Simulation summary

Compound  Symmetry  Case  Theory  Remark  Computed electronic band gap [eV]  lab value
CdHgZn2S4  Fmm2  -  PBEsol+D3(BJ)  -  0.9  -
Hf₂C  P-3m1  in the unit cell of Nb₂C  r2SCAN+D3(BJ)-ATM  -  0.0  -
BaTa4C6  P4/mmm  on the lattice of BaTa4O6  vdW-DF3-opt2  -  0.0  -
DyNi2Pb  Fm-3m  -  HISS  -  0.0  -
Ga2ScB3N6  P-62m  -  HSE06+D3  -  2.1  -
Ba₂TlVO₆  R-3  in the unit cell of Ba₂TlNbO₆  DD-r2SCANH  -  2.4  -
WSSe  P-6m2  0% unlike-species pairs, P-6m2 ordering  LDA (VWN)  -  0.7  WSSe (P3m1): optical gap 1.89 eV (film, 1 layer, 4 K, reflectance contrast and photoluminescence)
AgCdAlTe₃  Cm  (001) plane strained biaxially by -0.8%  HSE06  -  1.3  -
C12H12Cl4CuN2  P-1  -  HSE06+D3(BJ)  -  2.3  -
Ti₄PtS₁₀  C2/m  (001) plane strained biaxially by +3%  vdW-DF-C09  doubtful: the gap is so narrow that the bands may be crossed or inverted  0.1  -
Hf₆CoGa₂  P-62m  -  OFR2  -  0.0  -
In4Al3NAs6  R3m  +3% biaxial strain in the (0001) plane  HSE06  -  0.0  -